Simulation summary

[DFT-PBEsol] GeBr2 in P6_3mc: theoretical lowest direct band-gap energy E_dir = 2.051 eV
[DFT-PBEsol] AuSbTe2 in Cmmm (remark: doubtful): ⟨vF⟩ = 8.928 10⁵ m/s
[r2SCAN+D3(BJ)] In2Te3 in Cmc2_1, (001) biaxial strain, ε = +0.5%: volume = 34.3 Å^3/atom [experimental value: unstrained In2Te3 (F-43m): volume 35.18 Å³/atom (diffraction)]
[DFT (r2SCAN)] MnFe3Co3Pt in Pmm2, (010) biaxial strain, ε = +1.6%: first-shell Co bond distance (max.) = 3.053 Å, out-of-plane strain normal to (010) = -1.090 %
[DFT-PBEsol] SrNi2Ga2 in P4/nmm: minimum optical phonon frequency ω_min at the Γ point (imaginary modes negative) = 56.35 cm⁻¹
[PET-OMAD-S (machine-learned potential)] LiIn2Te3I in Cm: E_form = -0.53 eV per atom
[PET-OMat-S (machine-learned potential)] tetragonal InTe, (100) biaxial strain, ε = -0.8%: ΔE vs. the undeformed cell = 0.463 meV/atom, average in-plane stress (σxx + σyy)/2 (tensile > 0) = -0.292 GPa
[HSE06+D3] CS2 in Pbcn: theoretical band gap = 4.07 eV
[DFT (LDA)] Sr2Cr2O5 in Pmmm, constrained to the Sr2Ti2O5 lattice: net magnetic moment μ = 0.58 μB per atom
[SevenNet-0 (machine-learned potential)] RuCoAg2Al6 in P3m1: minimum optical phonon frequency ω_min at the Γ point (imaginary modes negative) = 56.85 cm⁻¹
[hybrid DFT (HSE06)] Fe5BiSe4 in Immm (remark: not the ground state): largest single-site spin moment (m_max) = 3.667 μ_B
[DFT-PBEsol] In4Hf2WO12 in P1: volume = 12.1 Å^3/atom